Calculated properties

Within r2SCAN meta-GGA, the V_{Al}⁰ defect (12-fold site) in hexagonal BaPt4Al6 [P-6m2] (supercell size: 33 atoms) is found to have a density of states within about 0.4 eV of the Fermi level of 0.365 states/eV per atom.
the (100) orthorhombic CaCuAl surface [Pnma] (14.0 Å slab) was studied in r2SCAN+D3(BJ)-ATM, where its density of states within about 0.2 eV of the Fermi level equals 0.399 states/eV per atom.
Within AM05, the Ir_{Co} defect in tetragonal Y2Ru3CoSi4 [P-4m2] (1 of 4 replaced) (remark: doubtful: it includes the strain energy of another functional's geometry) is found to have a substitution energy of -0.88 eV.
Within DFT (PBEsol), the (100) tetragonal Hf4VN4 surface [I4/m] (3.4 Å slab) is found to have a density of states within about 0.2 eV of the Fermi level of 0.495 states/eV per atom and a spin polarisation near the Fermi level of 11.69 %.
Within PET-OMat-S (machine-learned potential), cubic MgIrCoAl [F-43m] is found to have a shear modulus (Hill average) of 84.95 GPa, a Young's modulus (Hill average) of 215.4 GPa, an elastic constant C11 of 241.6 GPa, an elastic constant C12 of 111.0 GPa, an elastic constant C44 of 101.3 GPa and a Poisson's ratio (Hill average) of 0.268.
The Ti_{Cr} defect in cubic WCr2 [Fd-3m] (1 of 16 replaced) was studied in r2SCAN meta-GGA, where its density of states within about 0.4 eV of the Fermi level equals 1.152 states/eV per atom.
A neutral Ca vacancy (site 1 of 4) in Ca6RhPt [Amm2] (24-atom cell, from the pure elements) was studied in r2SCAN meta-GGA, where its formation energy equals 2.05 eV.
The O_{F} defect in orthorhombic K5H4F [Immm] (1 of 5 replaced) was studied in DD-RSH-CAM (remark: doubtful), where its computed widest gap near the Fermi level equals 5.558 eV.
the (10-11) rhombohedral Pt3Ag2 surface [R-3m] (4.8 Å slab) was studied in PET-OMat-S (machine-learned potential), where its surface energy equals 1.43 J/m².
Within HISS+SOC, monoclinic La2Ir2Al3 [C2/m] is found to have a computed band gap of 0.00 eV.
monoclinic ordered Cd0.2Hg0.2Zn0.6Te [Cm] was studied in DFT (PBEsol), where its lowest optical phonon at the zone centre (negative if imaginary) equals 26.33 cm⁻¹.
orthorhombic Zr3AlN [Cmcm] was studied in HSE06 hybrid DFT, where its computed band gap equals 0.00 eV.
Within HSE06 hybrid DFT, hexagonal TiCuAl [P-6m2] is found to have a computed band gap of 0.00 eV.
Within r2SCAN meta-GGA, the (11-20) trigonal MgBeZn2Te4 surface [P3m1] (4.2 Å slab) is found to have a surface energy of 0.23 J/m².
Within r2SCAN meta-GGA, CaFePN [P4/nmm] is found to have a formation energy of -1.00 eV per atom.
Within HSE06 hybrid DFT, hexagonal Zr3IrGa5 [P-62m] is found to have a density of states within about 0.2 eV of the Fermi level of 0.286 states/eV per atom.
the (100) tetragonal ordered In0.8Ga0.2As surface [I-4] (4.7 Å slab) was studied in r2SCAN meta-GGA, where its surface energy equals 0.97 J/m².
monoclinic Y5GaGe3 [Cm] was studied in optB88-vdW, where its density of states within about 0.4 eV of the Fermi level equals 0.698 states/eV per atom.
orthorhombic YScGe2 [Pmc2_1] was studied in PET-OMAD-S (machine-learned potential), where its shear modulus (Hill average) equals 54.18 GPa, its Young's modulus (Hill average) equals 134.6 GPa, its Poisson's ratio (Hill average) equals 0.242, its longitudinal speed of sound in a polycrystal equals 5.291 km/s, its transverse speed of sound in a polycrystal equals 3.086 km/s and its elastic Debye temperature equals 373.1 K.
Within r2SCAN meta-GGA, the As_{O} defect (site 2 of 4) in orthorhombic strontium metatantalate (SrTa2O6) [Pnma] (1 of 24 replaced) is found to have a net spin moment of the cell of 1 μB and a largest spin moment on one atom of 0.401 μB.
Within DFT (PBEsol), the Au_{Ru}⁰ defect in tetragonal Sc3Ru2Au [P4/mmm] (supercell size: 24 atoms) is found to have a density of states within about 0.4 eV of the Fermi level of 0.457 states/eV per atom.
Within WC, the Hg_{Ga} defect in orthorhombic ordered Ga0.5Al0.5BAs2 [Amm2] (1 of 4 replaced) (remark: doubtful) is found to have a net spin moment of the cell of 0.017 μB and a largest spin moment on one atom of 0.002 μB.
the (11-20) trigonal BaCu2Se2 surface [P-3m1] (6.3 Å slab) was studied in HSE06 hybrid DFT, where its computed smallest direct gap equals 1.941 eV. Measurements on bulk BaCu2Se2 (Pnma) find a band gap of 1.8 eV (powder, 295 K, diffuse reflectance).
the (100) tetragonal ordered Cd0.5Zn0.5S surface [P-4m2] (13.8 Å slab) was studied in r2SCAN meta-GGA, where its electron affinity equals 4.05 eV.